Simulation summary

| Compound | Symmetry | System | Theory | Volume [Å^3/atom] | experiment |
|---|---|---|---|---|---|
| Ru$_2$AgCu$_3$ | Amm2 | - | PBEsol | 13.2 | - |
| Nb3Au2 | I4/mmm | -1.5% uniaxial strain along [100] | BLYP | 18.7 | unstrained Nb3Au2 (I4/mmm): volume = 17.34 Å³/atom (diffraction) |
| Na3Ca3P2Sb | P-62m | - | mBEEF | 24.6 | - |
| Zn$_3$Al | Imm2 | - | PET-OMat-S (machine-learned potential) | 15.7 | - |
| Sr3PbS4 | Pm-3m | - | LDA | 25.8 | - |
| SrMgPt2Sn | I-4m2 | - | PET-MAD-S 1.6 (machine-learned potential) | 22.3 | - |
| L12 TiPd$_3$ | - | (001) biaxial strain, ε = -1% | revTPSS | 14.4 | unstrained TiPd3 (Pm-3m): volume = 13.94 Å³/atom (diffraction) |
| BaZn$_2$Ni | R3m | - | PBEsol | 21.7 | - |
| CrF6 | R-3 | at 4 GPa | LDA | 9.9 | - |
| SrCa2O3 | P-3m1 | at 6 GPa | PBEsol | 14.0 | - |
| PbHgSe$_2$ | R3m | - | LDA | 30.6 | - |
| MgScAu$_2$ | Fm$\bar{3}$m | - | r2SCAN | 18.4 | - |